DFT results

At the DFT-r2SCAN level, tantalum tetratelluride (#130) shows a V/N of 30.4 Å³/atom. In the lab, TaTe4 (P4cc) shows a volume of 28.89 Å³/atom (diffraction). According to DFT-r2SCAN, TaNb2C3 (#71) has a V/N of 11.2 Å³/atom. According to HSE06+D3, HgCd2Te3 (#9) has a V/N of 33.5 Å³/atom. According to DFT-r2SCAN, AgCuHgGeTe4 (I-4) has a V/N of 30.4 Å³/atom. According to DFT-HSE06, half-Heusler ThPtSn has a V/N of 25.9 Å³/atom. According to DFT-r2SCAN, Ba2Ag2Te3 (C2/m) has a V/N of 33.9 Å³/atom. According to r2SCAN+rVV10, TlAs (#2) has a V/N of 27.3 Å³/atom. At the r2SCAN+rVV10 level, Ge2TeS (#11) shows a V/N of 24.1 Å³/atom. According to DFT-r2SCAN, Sc4NiIr3 (#139) has a V/N of 16.4 Å³/atom. At the DFT-r2SCAN level, RhBO3 (#167) shows a V/N of 9.0 Å³/atom. According to DFT-r2SCAN, SrLaMgTaO6 (#7) has a V/N of 12.7 Å³/atom. At the DFT-r2SCAN level, NaNi2Al (#194) shows a V/N of 18.5 Å³/atom.